* rhombohedral HfTaNb2N4 (R-3m): AM05 D(E) averaged from about 0.2 eV below to about 0.2 eV above EF 0.372 states/eV per atom
* monoclinic ordered HgS0.6Se0.4 (Cm): r2SCAN+rVV10 (remark: doubtful: it includes the strain energy of another functional's geometry) formation energy per atom -0.24 eV per atom
* monoclinic ZnAl6SiN8 (Pm): DFT-r2SCAN ⟨ε∞⟩ 4.417
* Ti3AlN (Pm-3m), +3% uniaxial strain along [110]: DFT (LDA) min. optical phonon freq. at Γ (imag. as negative) 174.8 cm-1
* tetragonal Mg2PbSn2S5 (I4/mmm), biaxial ε∥ = +1%, (001) plane: PET-OMat-S (machine-learned potential) strain energy Es 1.807 meV atom⁻¹, average in-plane normal stress (+ tensile, − compressive) 1.224 GPa
* tetragonal Nb2Ru3Co3 (P-4m2), +1% [100] uniaxial strain, lateral dimensions fixed: DFT-PBEsol mean nearest-neighbor separation 2.615 Å, distance from niobium to the closest atom in its first coordination shell 2.599 Å, d_max from Nb to its first coordination shell 2.680 Å
* trigonal P3Se2S (P-3m1): DFT (LDA) volume per atom 17.8 Å³ per atom
* trigonal ordered Ga0.5Al0.5Bi (P3m1): PET-OMat-S (machine-learned potential) (remark: without LO-TO splitting) highest Γ-point phonon frequency 263 cm-1
* trigonal silver aluminum sulfide (P3m1): PBE+D3(BJ) volume per atom 18.2 Å³ per atom; vs measured: volume = 18.14 Å³/atom (diffraction)
* AuCu3-type LaPb3, biaxial ε∥ = +1%, (001) plane: DFT-r2SCAN (remark: doubtful) average electron speed at the Fermi level 5.376 10⁵ m/s
* tetragonal Sr2TiRuO6 (P4/mmm), biaxial ε∥ = -3%, (001) plane: DFT-PBE (001) out-of-plane strain 2.312 %
* triclinic ordered Sn0.25Ge0.25Si0.5O2 (P1), biaxial ε∥ = -3%, (001) plane: DFT-r2SCAN lattice constant a 4.972 Å, unit cell dimension b 5.052 Å, c lattice constant 9.120 Å, density 3.270 g/cm^3, mean nearest-neighbor separation 1.685 Å, distance from germanium to the closest atom in its first coordination shell 1.739 Å